First-principles data

Calculations on monoclinic Nb5Se8 [#12] with r²SCAN+rVV10 yield a max. atomic moment of 0.88 Bohr magnetons, a μ_0M of 0.00 T, an absolute spin polarisation at the Fermi level of 0.00 % and an energy by which FM order is favored over the best competing order of -75 meV per magnetic atom.
With DFT (r2SCAN), we obtain for Nb2Mn3Ni [P63/mmc] an atomic volume of 14.2 Å3/atom.
With DFT (r2SCAN), we obtain for orthorhombic CaNi3Zn2 [#65] a shear modulus of 57 GPa and a Young's modulus of 146 GPa.
With DFT (r2SCAN), we obtain for MoGa4 [Im-3m] a net magnetization of 0.00 μ_B/atom.
With DFT (r2SCAN), we obtain for the (110) surface of La2Ru [Pnma] an E_vac − E_F of 2.68 eV.
With DFT (r2SCAN), we obtain for the (321) surface of V2O3 [Ia-3] an E_surf of 1.47 J/m^2.
Calculations on orthorhombic MgV2O5 [#63] (gap: own, wavelength: 589, thickness: 500) with r²SCAN+U with independent particles and r²SCAN+U's gap yield an absorption coefficient at 589 nm of 0.00 per μm, a theoretical maximum solar cell efficiency for a film 500 nm thick of 12.4 % and an electronic contribution to the relative permittivity at the independent-particle level of 4.15.
With DFT (r2SCAN), we obtain for the (100) surface of orthorhombic AlSiP3 [#62] an E_surf of 0.92 J/m^2.
Calculations on In2GeBi2 [C2/m] with r²SCAN+rVV10 yield a mass density of 8.37 g/cm³, a decomposition energy (negative if stable) of 160 meV/atom, an energy of cohesion of 2.76 eV/atom and a total DOS at the Fermi energy of 0.45 per eV per atom.
Calculations on tetragonal LiGeBO4 [#82] with DFT (r2SCAN) yield an atomic volume of 10.0 Å3/atom. Experiment gives it a volume of 9.99 Å³/atom (diffraction).
Calculations on orthorhombic YFe5B2 [#71] with DFT (r2SCAN) yield a mass density of 6.87 g/cm³, a decomposition energy (negative if stable) of 27 meV/atom, an energy of cohesion of 5.19 eV/atom and a total DOS at the Fermi energy of 0.37 per eV per atom.
With hybrid DFT (HSE06), we obtain for BaNi4O8 [R-3m] a ΔH_f of -1.25 eV/atom.
With r²SCAN+DMFT at 600 K with U = 5.9 eV and a fixed double counting, we obtain for tetragonal MnCuAl2 [#139] (u: 5.9, double counting: fixed, bands: r2scan, kelvin: 600) a minimum of the magnetic-ion character at the VBM and at the CBM (DMFT, 0 if gapless or if the gap is set by a wide band) of 0.00 %.
With AFQMC on cohesion (with the RPA's size correction), we obtain for In2AlAsSe3 [Cm] an AFQMC atomization energy per atom of 3.465 eV/atom and a proportion of the cohesion energy arising from correlation effects of 43 %.
With DFT (r2SCAN), we obtain for triclinic TeBr2 [#1] a r2SCAN high-frequency relative permittivity of 7.45.
Calculations on Mn3Al2Ge3O12 garnet with derived from the RPA on the spins' coupling (on r²SCAN+U's orbitals) (remark: too small to rank the orders) yield a RPA energy of the ferromagnetic state relative to the most stable antiparallel order of 2.7 meV per magnetic atom.
With DFT (r2SCAN), we obtain for hexagonal NdRh3B2 [#191] (remark: 4f moments left out) a net magnetization of 0.00 μ_B/atom.
With r²SCAN+rVV10, we obtain for tetragonal BiSc4Te3 [#139] a shear modulus of 36 GPa and a Young's modulus of 92 GPa.
Calculations on rhombohedral Mg3Ga2Se6 [#146] with r²SCAN+rVV10 yield a compression modulus of 37 GPa.
With r²SCAN+U, we obtain for monoclinic Na2CuF4 [#14] (remark: the magnetic order is undecided) a max. atomic moment of 0.80 Bohr magnetons, a μ_0M of 0.14 T and an energy by which FM order is favored over the best competing order of 0.0 meV per magnetic atom.
With hybrid DFT (HSE06), we obtain for CaAgF5 [P-1] a ΔH_f of -2.27 eV/atom.
With r²SCAN+rVV10, we obtain for the (112) surface of tetragonal Li2HgSnSe4 [#121] an E_surf of 0.57 J/m^2.
Calculations on tetragonal Be2GeSiP4 [#82] with AFQMC on cohesion (with the RPA's size correction) yield an AFQMC atomization energy per atom of 4.16 eV/atom and a proportion of the cohesion energy arising from correlation effects of 41 %.
Calculations on defect chalcopyrite CdGa2Te4 with hybrid DFT (HSE06) yield a computed bandgap energy of 2.02 eV.